Compound & Space group & experiment & Method & Bulk modulus [GPa] \\
\hline
FeCr7N8 & P2/m & - & r2SCAN & 261 \\
Rh₂SbTe & P-6m2 & - & r2SCAN+rVV10 & 151 \\
Mg3Pd13Si2 & P4/mmm & - & PBEsol & 159 \\
Co2SnSb & P-6m2 & - & r2SCAN & 115 \\
AgZn₂(AsO₄)₂ & P-1 & - & r2SCAN & 80 \\
Fe4AsP3 & Pm & - & r2SCAN & 141 \\
Zn₅Ni₂₄FeO₃₀ & C2/m & - & r2SCAN+U & 208 \\
CrTi4N5 & I4/mmm & - & r2SCAN & 288 \\
Mo₂SbS₂ & P2₁/m & - & r2SCAN & 86 \\
Ti6N7 & P-3m1 & - & r2SCAN & 285 \\
Fe5Co2Ga & P4/mmm & - & r2SCAN & 174 \\
Nb₄AlC₂ & P6₃/mmc & - & r2SCAN & 205 \\
Cs4KAu4Br & P4/mmm & - & r2SCAN+rVV10 & 18 \\
Zr6RuTe2 & P-62m & - & r2SCAN & 122 \\
NbVO5 & Pnma & - & r2SCAN+rVV10 & 109 \\
half-Heusler ZrNiSi & - & - & r2SCAN & 157 \\
Sn₅Ge & P4₂/n & - & r2SCAN & 44 \\
BaSrCoUO₆ & P-1 & - & r2SCAN+U & 123 \\
antimony tritelluride & P2₁/m & Sb2Te3 (R-3m): bulk modulus = 40 GPa (equation of state with B' = 4.0) & r2SCAN+D4 & 25 \\
SrGe & Pnma & - & r2SCAN & 43 \\
PtSnGe & P2₁ & - & r2SCAN & 96 \\
K₃NaSn₂Se & Fd-3m & - & r2SCAN+rVV10 & 15 \\
Hf₃P₂S₂ & Cmmm & - & PBEsol & 108 \\
Cr₂Ta₂O₁₁ & R-3m & - & r2SCAN+rVV10 & 49 \\